Calculated properties

| formula | symmetry | case | measured | method | remark | result |
|---|---|---|---|---|---|---|
| Be2CdAs2 | P-3m1 | - | - | r2SCAN | - | ΔE$_f$ -0.14 eV atom⁻¹ |
| CsSrTeCl | P4/nmm | - | - | r²SCAN+rVV10 | - | volumetric mass density 4.16 g/cm^3; formation energy ΔE$_{cp}$ relative to the most competing phases 55 meV atom⁻¹; cohesive energy per atom 3.77 eV atom⁻¹ |
| ThSe$_2$ | Pnma | - | density = 8.5 g/cm³ (PbCl2 type, X-ray density, X-ray diffraction) | HSEsol | - | calculated min. direct gap 1.04 eV; volumetric mass density 8.71 g/cm^3 |
| TlAgF$_6$ | P$\bar{1}$ | - | - | HSE06 | - | calculated min. direct gap 2.85 eV |
| CaMn$_3$GeO$_8$ | Cm | - | - | r2SCAN | - | magnetization μ_0M (r2SCAN) 0.08 T |
| PbCrO$_3$ | Imma | - | - | r²SCAN+rVV10 | - | volumetric mass density 9.02 g/cm^3; formation energy ΔE$_{cp}$ relative to the most competing phases 87 meV atom⁻¹; cohesive energy per atom 4.90 eV atom⁻¹; DOS at E$_F$ 0.34 per eV per atom |
| URuSi | Pnma | no spin | - | r2SCAN | - | volumetric mass density 12.31 g/cm^3; cohesive energy per atom 6.04 eV atom⁻¹; DOS at E$_F$ 1.434 per eV per atom |
| CoCu$_2$Be$_2$ | I4/mmm | - | - | anisotropic Eliashberg theory in PBEsol | - | superconducting critical temperature T$_c$ (anisotropic Migdal–Eliashberg) 0.0 K |
| Na$_2$NiIO$_6$ | C2 | - | - | r²SCAN+U | - | volumetric mass density 4.44 g/cm^3; formation energy ΔE$_{cp}$ relative to the most competing phases 46 meV atom⁻¹ |
| Ga$_3$MoO$_6$ | Cm | - | - | r²SCAN+U | - | largest atom-resolved magnetic moment 1.71 μB; J$_s$ 0.00 T; FM stabilisation energy against the most favourable competing order -102 meV per magnetic atom |
| K$_2$Mo$_3$Se$_7$ | P321 | - | - | r2SCAN | - | volumetric mass density 4.85 g/cm^3; formation energy ΔE$_{cp}$ relative to the most competing phases 46 meV atom⁻¹; cohesive energy per atom 3.86 eV atom⁻¹ |
| Mg$_2$NiO$_3$ | P3$_1$12 | - | - | r²SCAN+U | - | largest atom-resolved magnetic moment 1.68 μB; J$_s$ 0.00 T; FM stabilisation energy against the most favourable competing order -41 meV per magnetic atom |
| LiTaO$_2$F$_2$ | Cmmm | - | - | r2SCAN | - | total magnetic moment per atom 0.00 μ_B/atom |
| Ba2MgF6 | P-3m1 | - | - | r2SCAN | - | volumetric mass density 5.34 g/cm^3; cohesive energy per atom 5.30 eV atom⁻¹ |
| ordered LiGa$_{0.4}$Al$_{0.6}$O$_2$ | C2/m | - | - | r2SCAN | - | volumetric mass density 4.14 g/cm^3; formation energy ΔE$_{cp}$ relative to the most competing phases 24 meV atom⁻¹; cohesive energy per atom 5.28 eV atom⁻¹ |
| α-Fe2O3 | R-3c | - | volume = 10.06 Å³/atom (diffraction) | HSE06 | - | volume per atom 10.0 Å³ per atom |
| PrRu2Be3 | P6/mmm | - | - | PBE | 4f moments left out | total magnetic moment per atom 0.00 μ_B/atom |
| Nb$_6$SbTe | Pm$\bar{3}$ | - | - | r2SCAN | - | volume per atom 18.3 Å³ per atom |
| HfCo$_3$ | P$\bar{4}$m2 | - | - | r2SCAN | - | ΔE$_f$ -0.22 eV atom⁻¹ |
| LiGaTe$_2$ | P4$_1$2$_1$2 | - | - | r²SCAN+D4 | - | volumetric mass density 4.46 g/cm^3; formation energy ΔE$_{cp}$ relative to the most competing phases 52 meV atom⁻¹ |
| CaMnSi$_2$O$_6$ | C2 | - | - | r2SCAN | - | total magnetic moment per atom 0.00 μ_B/atom |
| Tc$_2$N | P6$_3$/mmc | - | - | r2SCAN | - | elastic shear modulus 181.1 GPa; Young's modulus 466 GPa |
| Sc$_2$Ru | I4/mmm | - | - | PBE | - | volumetric mass density 5.29 g/cm^3; formation energy ΔE$_{cp}$ relative to the most competing phases -43 meV atom⁻¹; cohesive energy per atom 5.47 eV atom⁻¹; DOS at E$_F$ 0.22 per eV per atom |
| Ca$_{13}$Ni$_6$ | Im$\bar{3}$ | - | - | r2SCAN | - | volume per atom 29.4 Å³ per atom |
| RuIrP | F$\bar{4}$3m | - | - | r2SCAN | - | volumetric mass density 12.75 g/cm^3; cohesive energy per atom 6.04 eV atom⁻¹; DOS at E$_F$ 0.81 per eV per atom |
| K$_4$PtTe$_2$ | R$\bar{3}$m | - | - | r²SCAN+rVV10 | - | volumetric mass density 3.77 g/cm^3; cohesive energy per atom 3.04 eV atom⁻¹ |
| Ac$_3$Fe$_2$Mo$_2$O$_{13}$ | I4/mmm | - | - | r²SCAN+U | - | volume per atom 12.9 Å³ per atom |
| PtAuF$_6$ | P$\bar{1}$ | - | - | r2SCAN | - | ΔE$_f$ -1.31 eV atom⁻¹ |
| 2H-BaNiO3 | P63/mmc | - | - | r²SCAN+rVV10 | - | volumetric mass density 6.24 g/cm^3; cohesive energy per atom 5.16 eV atom⁻¹ |
| LiZnAl$_4$As$_5$ | I$\bar{4}$ | - | - | r2SCAN | - | calculated band gap E$_g$ 1.67 eV |
| RbAuAs$_2$ | C2/m | - | - | HSE06 | - | calculated min. direct gap 0.58 eV |
| Si$_7$P$_3$H$_{13}$ | R3m | - | - | r2SCAN | - | volumetric mass density 1.23 g/cm^3; formation energy ΔE$_{cp}$ relative to the most competing phases 24 meV atom⁻¹; cohesive energy per atom 3.21 eV atom⁻¹ |